{"compound": "V6CN2", "space_group": "P-31m", "method": "WC", "calculated band gap [eV]": 0.00}
{"compound": "ordered Cd0.75Zn0.25S", "space_group": "P-43m", "system": "at 1.5 GPa", "method": "WC", "calculated band gap [eV]": 1.16}
{"compound": "ordered Mg0.25Zn0.75Se", "space_group": "P-4m2", "method": "HSE06 hybrid DFT", "calculated band gap [eV]": 2.66}
{"compound": "InGa2P3", "space_group": "Pmm2", "system": "on the lattice of InGa2As3", "method": "HISS", "calculated band gap [eV]": 1.61}
{"compound": "3R-NbS2", "system": "[11-20]–[1-100] shear strain: +1.5%", "experimental value": "unstrained NbS2 (P63/mmc): band gap = 0 eV (a metal, no gap)", "method": "vdW-DF3-opt2", "calculated band gap [eV]": 0.00}
{"compound": "Mg5Ti3", "space_group": "I4/mmm", "method": "r2SCAN meta-GGA", "calculated band gap [eV]": 0.00}
{"compound": "Lu8Si5C", "space_group": "I-4", "method": "HSE12", "calculated band gap [eV]": 0.00}
{"compound": "InAlO3", "space_group": "R3m", "system": "-3.6% isotropic strain within the (11-20) plane", "method": "LAK", "calculated band gap [eV]": 3.14}
{"compound": "CdZn6S7", "space_group": "R3m", "method": "HSE06 hybrid DFT", "calculated band gap [eV]": 2.76}
{"compound": "NaScTe2", "space_group": "R-3m", "experimental value": "band gap = 1.2 eV (powder, optical absorption)", "method": "DFT-LDA", "calculated band gap [eV]": 0.58}
{"compound": "B2 NiMn", "experimental value": "NiMn (L1_0, P4/mmm): band gap = 0 eV (a metal, no gap)", "method": "HISS", "calculated band gap [eV]": 0.00}
{"compound": "Li2Al2SeTe3", "space_group": "P3m1", "method": "HSE06 hybrid DFT", "calculated band gap [eV]": 0.00}
{"compound": "CdSnN2", "space_group": "R-3m", "method": "HSE06 hybrid DFT", "calculated band gap [eV]": 0.81}
{"compound": "Ba2ZnGe", "space_group": "Amm2", "method": "MS2", "calculated band gap [eV]": 0.00}
{"compound": "4H-SiC", "system": "-1.5% isotropic strain within the (10-10) plane", "experimental value": "unstrained SiC (4H, P63mc): band gap = 3.29 eV", "method": "HSE06 hybrid DFT", "calculated band gap [eV]": 3.11}
{"compound": "CdGeAs2", "space_group": "I-42d", "system": "lattice fixed to that of ZnGeAs2", "experimental value": "unstrained CdGeAs2 (I-42d): band gap = 0.57 eV", "method": "HISS", "calculated band gap [eV]": 1.66}